At the PET-OMAD-S (machine-learned potential) level, Mg4ZnCd3Al4 (P-43m) shows a ΔHf of 0.08 eV/atom. According to HSE06, orthorhombic CaAg2GeS4 (#23) has a ΔHf of -0.79 eV/atom. According to r2SCAN, hexagonal Ag2LiSb (#194) has a ΔHf of -0.19 eV/atom. When MoSi2 (I4/mmm) is measured, the formation enthalpy is -132 kJ/mol (298 K, Knudsen effusion). According to HSE06, tetragonal MoSi2 (#123) (remark: doubtful: it includes the strain energy of another functional's geometry) has a ΔHf of 0.24 eV/atom. At the HSE06 level, orthorhombic In3AlSbAs3 (#25) shows a ΔHf of -0.36 eV/atom. At the RPA@r2SCAN level, tetragonal CaAgBiO4 (#82) (remark: doubtful: it includes the strain energy of another functional's geometry) shows a ΔHf of -1.17 eV/atom. At the r2SCAN level, Mg3CdO2S2 (C2) shows a ΔHf of -1.88 eV/atom. According to HSE06, BaMgAg2 (R-3m) has a ΔHf of -0.24 eV/atom. At the PET-OMAD-S (machine-learned potential) level, cubic V3Ru (#223) shows a ΔHf of -0.27 eV/atom. At the PET-OMAD-S (machine-learned potential) level, rhombohedral In2B3Sb5 (#160) shows a ΔHf of 0.38 eV/atom. At the vdW-DF2 level, Hf3Pt2SSe9 (P3m1) shows a ΔHf of -0.99 eV/atom. At the PET-OMat-S (machine-learned potential) level, MoNi2Al3 (P4/mmm) shows a ΔHf of -0.46 eV/atom. At the vdW-DF2 level, trigonal Co2PdAl3 (#164) shows a ΔHf of -0.60 eV/atom. According to HSE06, orthorhombic SrCaPt2Zn (#44) has a ΔHf of -0.88 eV/atom. According to RPA@PBEsol, cubic NbCo2Pt (#225) (remark: doubtful: it includes the strain energy of another functional's geometry) has a ΔHf of -0.13 eV/atom. According to rMS-RPBEl, tetragonal ScBi2O4Br (#123) has a ΔHf of -1.73 eV/atom. At the MS-PBEl level, rhombohedral RbCd4P2As (#166) shows a ΔHf of -0.20 eV/atom. According to rVV10, LaCl2Br (R-3m) has a ΔHf of -2.40 eV/atom. At the r2SCAN level, monoclinic W3MoS4O4 (#6) (remark: doubtful: it includes the strain energy of another functional's geometry) shows a ΔHf of -1.44 eV/atom. According to optB86b-vdW, triclinic H4MgCdO4 (#1) has a ΔHf of -1.48 eV/atom. According to r2SCAN+D3(BJ)-ATM, orthorhombic BaGa2S2Te2 (#66) (remark: doubtful: it includes the strain energy of another functional's geometry) has a ΔHf of -1.16 eV/atom. At the rev-vdW-DF2 level, cubic TiRu2In (#225) shows a ΔHf of -0.31 eV/atom. According to r2SCAN+D3(BJ)-ATM, tetragonal AgCd2AlTe4 (#121) (remark: doubtful: it includes the strain energy of another functional's geometry) has a ΔHf of -0.47 eV/atom. At the AM05 level, AgTlGeF6 (P312) shows a ΔHf of -2.00 eV/atom.